Computed values

Cd3MnS3Se (P4/mmm, tetragonal) by LDA+SOC (remark: not the ground state) → total magnetic moment per atom 0.61 μB/atom
HoY2O4I (P4/mmm, tetragonal), on the lattice of HoBi2O4I by PBEsol+SOC → total magnetic moment per atom 0.48 μB/atom
MnB4 (Immm, orthorhombic), +2.4% biaxial strain in the (100) plane, other dimensions held by r2SCAN → total magnetic moment per atom 0.13 μB/atom
La3Co2N6 (I4/mmm, tetragonal) by PBEsol → total magnetic moment per atom 0.17 μB/atom
CdMn3Se2Te2 (R3m, rhombohedral), at 2 GPa by HSE06 (remark: not the ground state) → total magnetic moment per atom 1.88 μB/atom
CaMn2Sb2 (P-3m1, trigonal), +1% biaxial strain in the (0001) plane by r2SCAN (remark: not the ground state) → total magnetic moment per atom 1.73 μB/atom
hexagonal Fe3Ge, spins up-up-down-down by mBEEF → total magnetic moment per atom 0.00 μB/atom; vs observed: Fe3Ge (Ni3Sn type (D019), P63/mmc): saturation moment per atom 1.65 μB (extrapolated to 0 K)
Cs3NiO2 (P42/mnm) by HSE06 → total magnetic moment per atom 0.17 μB/atom
MnFePtNi (P4mm, tetragonal), at 12 GPa by PBEsol (remark: not the ground state; doubtful: the cell's symmetry or starting geometry may have kept it from a lower structure) → total magnetic moment per atom 1.30 μB/atom
Co5Si3 (Cmmm, orthorhombic) by r2SCAN → total magnetic moment per atom 0.16 μB/atom
VW2Se4Te2 (P3m1) by LDA → total magnetic moment per atom 0.09 μB/atom
PuGe3 (Pm-3m, cubic) by r2SCAN (remark: not the ground state) → total magnetic moment per atom 1.25 μB/atom
CoNi3Al2 (Pmmm, orthorhombic), spins up-up-down by PBEsol → total magnetic moment per atom 0.11 μB/atom
BaAg2MnSe4 (I222, orthorhombic), on the lattice of BaAg2MnS4 by MS1 → total magnetic moment per atom 0.42 μB/atom
Ta4OsFe3 (P4/mmm, tetragonal) by mBEEF → total magnetic moment per atom 0.50 μB/atom
Hf2TiVO8 (Immm, orthorhombic) by PBEsol → total magnetic moment per atom 0.08 μB/atom
FePd4Au (Pmmm, orthorhombic), spins up-down-up-down by mBEEF → total magnetic moment per atom 0.00 μB/atom
FePt2Zn (Pmmm, orthorhombic), spins up-up-down by HISS → total magnetic moment per atom 0.30 μB/atom
FePt6Pd (Pmm2, orthorhombic), on the lattice of FeCo6Pd by HSE06 → total magnetic moment per atom 0.75 μB/atom
CaCoNiGe2 (I-4m2, tetragonal), -3% biaxial strain in the (001) plane by PBEsol → total magnetic moment per atom 0.02 μB/atom
VWO4 (Pmn2_1, orthorhombic) by LDA → total magnetic moment per atom 0.23 μB/atom
Fe5Co2Ni (R3m) by HSE06 → total magnetic moment per atom 2.49 μB/atom
MgRhCo2C (P4/mmm, tetragonal) by PBEsol+SOC → total magnetic moment per atom 0.20 μB/atom
FePt (Amm2, orthorhombic) by r2SCAN → total magnetic moment per atom 1.74 μB/atom; vs observed: FePt (P4/mmm): saturation moment per atom 1.7 μB (magnetization)
Ca3HfTiMnO9 (P3m1, trigonal) by r2SCAN → total magnetic moment per atom 0.20 μB/atom
Ir7Ni (Fm-3m) by r2SCAN → total magnetic moment per atom 0.32 μB/atom
FeSnPb (Ima2, orthorhombic), spins ferromagnetic by BLYP → total magnetic moment per atom 0.73 μB/atom
RbSbV2O6 (I-42m, tetragonal), at 9 GPa by LAK → total magnetic moment per atom 0.20 μB/atom
MnB (Cmcm, orthorhombic), +1% biaxial strain in the (001) plane by HISS → total magnetic moment per atom 1.38 μB/atom; vs observed: unstrained MnB (Cmcm): saturation moment per atom 0.77 μB (10 K, vibrating-sample magnetometry)
UAsTe (P4/nmm, tetragonal), +4.5% biaxial strain in the (001) plane by LDA → total magnetic moment per atom 0.70 μB/atom; vs observed: unstrained UAsTe (I4/mmm): saturation moment per atom 0.43 μB (magnetization)
CuAl2-type FeGe2 by HSE06 → total magnetic moment per atom 0.69 μB/atom
WMn2AlB4 (Pmmm) by LDA → total magnetic moment per atom 0.22 μB/atom